Simulation summary

| formula | symmetry | system | functional | volume in RPBE [Å³ per atom] | formation energy in RPBE [eV per atom] | observed |
|---|---|---|---|---|---|---|
| NbPS | Immm, no. 71 | compare: mixture | RPBE | 16.68 | -0.753 | volume 16.08 Å³/atom (diffraction) |